{"compound": "Ta3WGe4Si4", "space_group": "Cm", "method": "LAK", "calculated band gap Eg [eV]": 0.00}
{"compound": "tetrataenite (NiFe)", "system": "(110) slab, thickness t = 7.0 Å", "method": "GGA-PBEsol", "mean density of states in a window of roughly ±0.2 eV centred on EF [states/eV per atom]": 1.068, "largest atomic spin magnetic moment [μ_B]": 2.882}
{"compound": "rutile-type ZrO2", "space_group": "P42/mnm", "system": "(001) surface, 4.8 Å film", "experiment": "bulk ZrO2 (phase not stated): band gap 5.7 eV (approximate)", "method": "GGA-PBEsol", "calculated band gap Eg [eV]": 2.56}
{"compound": "InGaSSe", "system": "Mg substituting for In in a sheet, 1 in 9", "method": "MACE-MPA-0 (machine-learned potential)", "substitution energy [eV]": -0.63}
{"compound": "ordered Al0.125In0.375Ga0.5Sb", "space_group": "Cm", "method": "revPBE", "remark": "doubtful: it includes the strain energy of another functional's geometry", "enthalpy of mixing ΔH_mix from the Cm end members InGaSb2 and AlGaSb2 [meV atom⁻¹]": 4.187}
{"compound": "ordered Ba0.5Sr0.5Hf0.5Ti0.5O3", "space_group": "F-43m", "method": "GGA-PBE", "formation enthalpy [eV per atom]": -3.26}
{"compound": "ordered Hf0.5Zr0.5O2(010) surface", "space_group": "P21/m", "system": "thickness t = 7.2 Å", "method": "GGA-PBE", "calculated band gap Eg [eV]": 3.60}
{"compound": "ordered MoS0.25Se1.75", "space_group": "Pm", "system": "substitutional Cl on the Se site (Cl_Se) (site 5 of 7), 1 in every 14 substituted", "method": "r2SCAN+rVV10", "remark": "doubtful: it includes the strain energy of another functional's geometry", "substitution energy [eV]": 0.70}
{"compound": "WZr2TiN4", "space_group": "P4/mmm", "method": "r²SCAN", "mean density of states in a window of roughly ±0.4 eV centred on EF [states/eV per atom]": 0.474}
{"compound": "CoFe(100) surface", "space_group": "Cmmm", "system": "thickness t = 6.9 Å", "method": "MEAM (force field)", "specific surface energy [J m-2]": 2.45}
{"compound": "ordered Si0.5Ge0.5(10-10) surface", "space_group": "R-3m", "system": "d_slab = 3.4 Å, hydrogen termination", "method": "GGA-PBEsol", "electron affinity χ [eV]": 2.94}
{"compound": "ordered Cd0.5Zn0.5S0.5Se0.5", "space_group": "P3m1", "system": "neutral missing Se atom (v_Se), 36-atom host supercell", "experiment": "Cd0.5Zn0.5S0.5Se0.5 (wurtzite, P63mc): band gap 2.43 eV (film, 300 K, optical transmission)", "method": "HSE06@PBE", "calculated max. energy gap near EF [eV]": 2.515, "calculated HOMO-LUMO gap [eV]": 2.515}
{"compound": "FeNiB2", "space_group": "Pmc21", "method": "PET-OMAD-S (machine-learned potential)", "atomic volume [Å³/atom]": 7.7}
{"compound": "heazlewoodite (Ni3S2)", "system": "(10-11) slab, thickness t = 8.1 Å", "method": "GGA-PBE", "mean nearest-neighbor separation [angstrom]": 2.223, "slab thickness d between the centres of the outermost atoms [angstrom]": 6.165, "shortest interatomic contact [angstrom]": 2.198}
{"compound": "InGa5As6", "space_group": "P3m1", "system": "substitutional Zn on the Ga site (Zn_Ga) (site 2 of 5), 1 in every 20 substituted", "method": "GGA-PBE", "remark": "doubtful: it includes the strain energy of another functional's geometry", "substitution energy [eV]": 0.51}
{"compound": "ordered ZnSe0.2Te0.8", "space_group": "R3m", "method": "r²SCAN", "calculated direct band gap [eV]": 1.178}
{"compound": "CsCd4As3", "space_group": "R-3m", "method": "r²SCAN", "lattice constant a [angstrom]": 4.516, "c lattice constant [angstrom]": 38.51, "crystallographic density Dx [g/cm^3]": 5.913, "mean nearest-neighbor separation [angstrom]": 2.813, "shortest interatomic contact [angstrom]": 2.655}
{"compound": "rock-salt LaS", "space_group": "Fm-3m", "experiment": "a = 5.854 Å, density 5.75 g/cm³ (293 K)", "method": "GGA-PBE", "lattice constant a [angstrom]": 5.878, "crystallographic density Dx [g/cm^3]": 5.592, "mean nearest-neighbor separation [angstrom]": 2.939, "average distance from La to its 6 nearest neighbors [angstrom]": 2.939}
{"compound": "In3P2As", "space_group": "P3m1", "system": "(11-20) surface, 8.4 Å film", "method": "GGA-PBE", "remark": "doubtful: it includes the strain energy of another functional's geometry", "specific surface energy [J m-2]": 0.51}
{"compound": "SnSSe", "space_group": "P63mc", "system": "2D sheet, layer count 4", "method": "PBE+D3(BJ)", "remark": "doubtful", "electron affinity χ [eV]": 5.91}
{"compound": "L10 PtNi(110) surface", "system": "thickness t = 7.6 Å", "method": "SevenNet-0 (machine-learned potential)", "specific surface energy [J m-2]": 2.11}
{"compound": "AlVC2", "space_group": "P3m1", "method": "MACE-MPA-0 (machine-learned potential)", "polycrystalline shear modulus in the Voigt-Reuss-Hill approximation [GPa]": 56.94, "E_VRH [GPa]": 152.4, "c11 [GPa]": 290.4, "c12 [GPa]": 206.7, "c13 [GPa]": 81.28, "c33 [GPa]": 187.4}
{"compound": "SnHfS3(010) surface", "space_group": "Pnma", "system": "thickness t = 3.7 Å", "method": "HSE", "VBM depth below vacuum [eV]": 6.75}
{"compound": "MnFePtNi(110) surface", "space_group": "P4mm", "system": "thickness t = 11.4 Å", "method": "rev-vdW-DF2", "E_vac − EF [eV]": 4.91}
{"compound": "Al5Ga3N8", "space_group": "P-4", "method": "HSE06@PBE", "calculated band gap Eg [eV]": 4.32}
{"compound": "K4Cl3Br", "space_group": "R-3m", "method": "GGA-PBEsol", "calculated max. energy gap near EF [eV]": 4.545, "calculated HOMO-LUMO gap [eV]": 4.545}
{"compound": "ordered Ga0.5Al0.5N", "space_group": "Pmc21", "system": "substitutional Sn on the Ga site (Sn_Ga), 1 in every 8 substituted", "method": "GGA-PBE", "calculated max. energy gap near EF [eV]": 2.496, "calculated HOMO-LUMO gap [eV]": 0.000}
{"compound": "PtNiGeSi", "system": "(010)-cut slab, about 12 Å thick, with palladium in place of the outermost platinum", "method": "GGA-PBE", "mean nearest-neighbor separation [angstrom]": 2.379, "out-of-plane distance between the outermost atoms [angstrom]": 10.67, "shortest interatomic distance between a substituted site and the remainder of the film [angstrom]": 2.360}
{"compound": "TiGeSi(001) surface", "space_group": "C2/c", "system": "thickness t = 4.4 Å", "method": "RPBE", "mean density of states in a window of roughly ±0.2 eV centred on EF [states/eV per atom]": 0.701}
{"compound": "MgZnSiO4", "space_group": "I212121", "method": "GGA-PBEsol", "conduction-band effective mass [m_0]": 0.37}
{"compound": "CdZn2S2Se", "space_group": "P3m1", "system": "substitutional Au on the Zn site (Au_Zn) (next to 3 S and 1 Se), 1 in every 8 substituted", "method": "WC", "calculated max. energy gap near EF [eV]": 0.878, "calculated HOMO-LUMO gap [eV]": 0.000}
{"compound": "ordered Sn0.25Si0.75", "space_group": "R3", "system": "neutral Si-on-Sn antisite (Si_Sn) (site 3 of 3), 24-atom host supercell", "method": "GGA-PBE", "mean outward NN displacement Δr around the defect [angstrom]": -0.177, "largest atomic shift in the host crystal [angstrom]": 0.181}